DFT results

PdNi3Si4 [Amm2], (100) biaxial strain, ε = +1% | PBEsol | electrical resistivity at 300 K: 12.8 μΩ-cm
NbMoSi4 [C2/m] | r2SCAN | electrical resistivity at 300 K: 18.1 μΩ-cm
MgLaAgSi2 [I-4m2] | r2SCAN | electrical resistivity at 300 K: 42.3 μΩ-cm
bcc molybdenum, (110) biaxial strain, ε = +0.8% | r2SCAN | electrical resistivity at 300 K: 5.6 μΩ-cm; vs measured: unstrained Mo (Im-3m): resistivity 5 μΩ cm (bulk)
lutetium nickel borocarbide [I4/mmm], +1% strain applied along the [001] axis | r2SCAN | electrical resistivity at 300 K: 46.7 μΩ-cm; vs measured: unstrained LuNi2B2C (I4/mmm): resistivity 36 μΩ cm (single crystal, 300 K, dc transport)
C54 TiSi2 [Fddd], +2.4% uniaxial strain along [001] | PBEsol | electrical resistivity at 300 K: 11.6 μΩ-cm; vs measured: unstrained TiSi2 (C54, Fddd): resistivity 15 μΩ cm
AgLaSn [I4/mmm] | PBEsol | electrical resistivity at 300 K: 109.3 μΩ-cm
LaNiGa [C2/m] | r2SCAN | electrical resistivity at 300 K: 53.2 μΩ-cm
Nb6TaAl [Cmmm] | r2SCAN | electrical resistivity at 300 K: 71.7 μΩ-cm
Au6Pd [P4/mmm] | r2SCAN | electrical resistivity at 300 K: 4.0 μΩ-cm
TaWMo2P4 [Fmm2] | PBEsol | electrical resistivity at 300 K: 19.8 μΩ-cm
TiRh [Cmcm], fixed VRh cell | r2SCAN | electrical resistivity at 300 K: 24.1 μΩ-cm
TaZrV2N4 [Pmm2] | PBEsol | electrical resistivity at 300 K: 34.5 μΩ-cm
Sc3Ir2In3 [P-62m] | r2SCAN | electrical resistivity at 300 K: 24.4 μΩ-cm
ZrW2AlC2 [P6_3/mmc], fixed ZrTa2AlC2 cell | PBEsol | electrical resistivity at 300 K: 90.7 μΩ-cm
NbPdSi [P-62m] | PBEsol (remark: doubtful) | electrical resistivity at 300 K: 168.7 μΩ-cm